Simulation summary

Rh$_{2}$CuAl$_{9}$ in P$\bar{3}$m1 | DFT-LDA | density of states within about 0.4 eV of the Fermi energy 0.422 states/eV per atom
In$_{4}$PAs$_{2}$Sb in R3m | GGA-PBEsol | VRH shear modulus G 24.22 GPa | VRH-averaged elastic modulus E 63.10 GPa | elastic stiffness constant C$_{11}$ 89.25 GPa | elastic stiffness constant C$_{12}$ 38.52 GPa | elastic stiffness constant C$_{13}$ 31.28 GPa | elastic stiffness constant C$_{33}$ 99.44 GPa
CdGa$_{2}$SnAs$_{4}$ in I$\bar{4}$2m | HSE06 hybrid DFT | calculated band-gap energy 0.55 eV
Cs$_{3}$AgAuI in I4/mmm | MS-PBEl | effective mass of electrons 0.42 m_e
Ca$_{2}$PtAuP$_{2}$ in Amm2 | r2SCAN meta-GGA | calculated band-gap energy 0.00 eV
LiLaNCl in R3m | HSE06 hybrid DFT (remark: doubtful) | hole effective mass m$_{h}$* harmonically averaged over directions 1.229 m_e
MgAg$_{2}$SnSSe$_{3}$ in Cm | HSE06 hybrid DFT | formation enthalpy -0.61 eV/atom
Ag$_{2}$Ge$_{2}$Si$_{2}$As$_{5}$P in P1 | HSE06 hybrid DFT | volume per atom 22.5 Å^3/atom
ScHf$_{4}$Ti in Amm2, (100) plane strained biaxially by -2.4% | PET-OMat-S (machine-learned potential) | volume per atom 21.0 Å^3/atom
Sn$_{3}$SeS$_{5}$ in P3m1, (0001) plane strained biaxially by +1.5% | RS-DDH+SOC | calculated band-gap energy 1.64 eV
Ba$_{2}$MnZn$_{2}$Sb$_{2}$O$_{2}$ in I4/mmm | GGA-PBEsol | elastic stiffness constant C$_{13}$ 38.74 GPa | elastic stiffness constant C$_{33}$ 66.39 GPa | elastic stiffness constant C$_{44}$ 33.79 GPa | maximum spin magnetic moment on a single atom 4.059 μB | ν (Hill average) 0.276 | polycrystalline longitudinal sound velocity 3.976 km/s
NbCr$_{2}$Si in Ama2 | DFT-LDA | density of states within about 0.2 eV of the Fermi energy 0.669 states/eV per atom
ScInAl$_{2}$N$_{4}$ in R$\bar{3}$m | GGA-PBEsol | lowest ω$_{opt}$(Γ) (< 0 if imaginary) 115.8 1/cm | ⟨ε$_{∞}$⟩ 7.652 | phonon thermal conductivity κ$_{ph}$ in the plane normal to c at 300 K 13.37 W/(m·K) | n$_{avg}$ (long-wavelength limit, mean over directions) 2.766 | n$_{e}$ − n$_{o}$ 0.026
wurtzite-derived Zn$_{3}$MoN$_{4}$, (001) plane strained biaxially by -1% | r2SCAN meta-GGA | volume per atom 11.9 Å^3/atom; vs experiment: unstrained Zn3MoN4 (Pmn21): volume 12.33 Å³/atom (295 K, diffraction)
RbCdBiI$_{6}$ in P312, at 3 gigapascals | HSE06 hybrid DFT | volume per atom 40.3 Å^3/atom
MgCdHg$_{3}$Se$_{5}$ in R3m | GGA-PBEsol | formation enthalpy -0.47 eV/atom
Hg3As2I2 in C2/m, at 2 GPa | vdW-DF2 (remark: without LO-TO splitting) | maximum zone-center phonon frequency (no LO-TO splitting) 214 1/cm
pyrite-type GeN$_{2}$ in Pa$\bar{3}$, (001) plane strained biaxially by +1.5% | GGA-PBEsol | strain energy E$_{s}$ 6.654 meV atom⁻¹ | average in-plane stress (σ$_{xx}$ + σ$_{yy}$)/2 (tensile > 0) 7.987 GPa
ordered Sc$_{0.75}$Al$_{0.25}$N in Pm$\bar{3}$m, uniaxially strained by -2.25% along [001] | r²SCAN+rVV10 | calculated smallest valence-to-conduction band gap at the same k-point 0.643 eV
MgCu$_{2}$Ga in Fm$\bar{3}$m | mBEEF | density of states within about 0.2 eV of the Fermi energy 0.199 states/eV per atom | average Fermi velocity 12.88 10⁵ m/s
BeGeP$_{2}$ in I$\bar{4}$2d | HSE06 hybrid DFT | calculated band-gap energy 1.60 eV
In$_{5}$AlAs$_{6}$ in P3m1 | r2SCAN meta-GGA | density ρ 5.285 g/cm3 | average nearest-neighbor distance 2.593 Å | a-axis lattice constant 4.257 Å | c lattice constant 21.03 Å | average first-shell bond length around the As site 2.613 Å
TlAlPAs in Cc | r2SCAN meta-GGA | lowest ω$_{opt}$(Γ) (< 0 if imaginary) 49.89 1/cm
C$_{3}$Si in Pmma | DFT-LDA | calculated band-gap energy 0.37 eV